{"compound": "CuInNF", "space_group": "P3m1", "method": "MS2", "ΔH_f [eV/atom]": -0.3}
{"compound": "cubic aluminium trifluoride", "system": "+1.5% (111) biaxial strain, out-of-plane dimension fixed", "method": "DFT (PBEsol)", "elastic strain energy [meV atom⁻¹]": 3.737, "direction-averaged in-plane stress σ_ip (positive for tension) [GPa]": 4.180}
{"compound": "MgZn3S4", "space_group": "Pm-3m", "method": "DFT (LDA)", "ΔH_f [eV/atom]": -0.9}
{"compound": "C16 Zr2Ni", "space_group": "I4/mcm", "system": "+3% biaxial strain in the (100) plane", "method": "DFT (r2SCAN)", "c lattice constant [Å]": 5.402, "calculated density [g/cc]": 7.152, "mean nearest-neighbour (NN) spacing [Å]": 2.704, "smallest first-neighbour distance of nickel [Å]": 2.701, "maximum first-shell Ni–neighbour separation r_max [Å]": 2.811, "lattice strain perpendicular to the (100) planes [%]": -3.807, "lab value": "unstrained Zr2Ni (CuAl2 (C16) type, I4/mcm): a = 6.483, c = 5.267 Å (298 K); unstrained Zr2Ni (I4/mcm): density 7.234 g/cm³ (single crystal, 293 K)"}
{"compound": "Ti2W3", "space_group": "Fmmm", "system": "-2.25% biaxial strain in the (010) plane", "method": "DFT (r2SCAN)", "unit-cell edge length a [Å]": 3.102, "length of lattice vector b [Å]": 4.611, "c lattice constant [Å]": 21.83, "calculated density [g/cc]": 13.77, "mean nearest-neighbour (NN) spacing [Å]": 2.662, "smallest first-neighbour distance of tungsten [Å]": 2.651}
{"compound": "Zn2SSe", "space_group": "P3m1", "system": "-0.75% uniaxial strain along [0001]", "method": "DFT (PBEsol)", "static ε_r": 9}
{"compound": "LaLuO3 (lanthanum lutetium oxide)", "space_group": "P3m1", "system": "under uniaxial strain of +1.6% in the [0001] direction", "method": "GW (G0W0 from PBE)", "remark": "doubtful", "calculated minimum direct band gap [eV]": 5.277, "lab value": "LaLuO3 (Pnma): optical gap 5.6 eV (at an unstated temperature, on a single crystal)"}
{"compound": "GaAl3AsSb3", "space_group": "Cm", "system": "+1% (100) biaxial strain", "method": "PBE+D3(BJ)", "harmonic mean of the directional hole effective masses [m₀]": 0.125}